With MS2, we obtain for a film with its surfaces parallel to the (010) planes of TiGeSi (~8 Å thick, indexed on the ordered crystal's axes, outermost Ge replaced by Ta) an electronic density of states near the Fermi level (within about 0.2 eV) of 0.677 states/eV per atom. Calculations on the (11-20) surface plane of trigonal MnZnSe2 (space group P3m1) (8.1 Å thick layer) with DFT (PBEsol) yield a mean NN distance of 2.417 Å, an extent of the slab's atomic coordinates along the surface normal of 6.567 Å and a minimum atomic pair distance r_min of 2.364 Å. With DFT (PBEsol), we obtain for the Se_S⁰ defect (site 3 of 3) in a sheet of W2S3Se (supercell size: 36 atoms) (remark: doubtful) a valence band maximum below the vacuum level of 5.3 eV. Calculations on the V_N⁰ defect in trigonal Hf2CN (space group P-3m1) (supercell size: 36 atoms) with DFT (PBEsol) yield an electronic density of states near the Fermi level (within about 0.4 eV) of 0.292 states/eV per atom. With PET-OMAD-S (machine-learned potential), we obtain for the (010) surface plane of monoclinic Ag2CuSn (space group P21/m) (9.3 Å thick layer) a surface energy γ of 0.9 J m-2. Calculations on Co2NiSi6 (space group I4/mmm) with DFT (PBE) yield an electronic density of states near the Fermi level (within about 0.2 eV) of 0.255 states/eV per atom. Calculations on an ultrathin sheet of monoclinic BiInSe3 (space group P21/m) (1-layer-thick film) with PBE+D3 yield a valence band maximum below the vacuum level of 5.8 eV. With DFT (PBEsol), we obtain for the V_Si⁰ defect (site 4 of 5) in monoclinic Ge3Si5 (space group Cm) (32-atom supercell, Ge-rich conditions) (remark: doubtful: it includes the strain energy of another functional's geometry) a formation energy of 3.1 eV. Calculations on tetragonal Nb2Rh5Cu2Al5 (space group P4mm) with DFT (PBEsol) yield a V/N of 14 Å³/atom. With r2SCAN meta-GGA, we obtain for orthorhombic Ru2Rh3CoAl6 (space group Pmmm) an electronic density of states near the Fermi level (within about 0.4 eV) of 0.272 states/eV per atom. Calculations on orthorhombic Zn5S2Se2Te (space group Imm2) with MACE-MPA-0 (machine-learned potential) yield a shear modulus (VRH average) of 24.54 GPa, a Young's modulus (Voigt–Reuss–Hill average) of 64.27 GPa, a VRH Poisson's ratio of 0.310, an isotropic aggregate VP of 4.303 km/s, a transverse wave speed cT in a polycrystalline solid of 2.259 km/s and an elastic-constant Debye temperature TD of 263.1 K. Calculations on the (110) surface plane of Heusler ScCu2In (space group Fm-3m) (6.7 Å thick layer) with DFT (PBEsol) yield a surface energy γ of 1.5 J m-2. Calculations on tetragonal LuNbO4 (space group I41/amd) with MACE-MPA-0 (machine-learned potential) yield a V/N of 14 Å³/atom. With DFT (PBEsol), we obtain for monoclinic Ga5AlPN2As3 (space group Pm) a formation energy per atom of -0.2 eV atom⁻¹. With DFT (PBE), we obtain for the Al_Si defect in trigonal SiGe (space group P3m1) (1 in every 18 substituted) a unit cell dimension a of 3.954 Å, a unit-cell parameter c of 6.519 Å, a mean dopant–neighbour distance over the 4 closest atoms of 2.457 Å and a relative change in mean atomic volume of 0.600 %. With DFT (PBEsol), we obtain for ZrTi2Ga4 (space group I4/mmm) an electronic density of states near the Fermi level (within about 0.4 eV) of 0.668 states/eV per atom. Calculations on the (11-20) surface of Ni2PAs (space group P-6m2) (3.5 Å film) with DFT (PBEsol) yield a mean NN distance of 2.216 Å, an extent of the slab's atomic coordinates along the surface normal of 2.445 Å and a minimum atomic pair distance r_min of 2.185 Å. Calculations on the V_Ni⁰ defect in trigonal PdNi2 (space group P-3m1) (supercell size: 27 atoms) with DFT (PBE) yield an electronic density of states near the Fermi level (within about 0.4 eV) of 1.490 states/eV per atom, a spin polarisation in the vicinity of the Fermi level of -65.25 %, a total magnetic moment per cell of 14.67 Bohr magnetons and a largest on-site spin moment of 0.805 Bohr magnetons. With r2SCAN meta-GGA, we obtain for the Sb_Si defect (site 3 of 4) in triclinic SiO2 (space group P1) (1 in every 8 substituted) a total magnetic moment per cell of 1 Bohr magnetons and a largest on-site spin moment of 0.244 Bohr magnetons. With DFT (PBEsol), we obtain for the (110) surface plane of tetragonal HfZrO4 (space group I41/a) (7.1 Å thick layer) an electron affinity of 2.3 eV. Calculations on an ultrathin sheet of orthorhombic GeS (1-layer-thick film) with vdW-DF-C09 (remark: doubtful: it relaxed to a cell whose proportions differ from the given one's by over 8%) yield a calculated E_gap of 1.4 eV. As measured, GeS (Pnma) has a band gap of 1.6 eV (nanostructure, 60 layers, absorption edge). With DFT (PBEsol), we obtain for tetragonal Sc2Se2Te (space group I-4m2) a V/N of 28 Å³/atom. With r2SCAN+rVV10, we obtain for monoclinic Sn2PtS3Se3 (space group Cm) an average layer spacing d_avg of 5.902 Å. Calculations on the V_W⁰ defect (site 3 of 3) in trigonal W3MoSSe7 (space group P3m1) (supercell size: 36 atoms) with GFN1-xTB (tight binding) yield a calculated ε(lowest unoccupied) − ε(highest occupied) of 0.000 eV.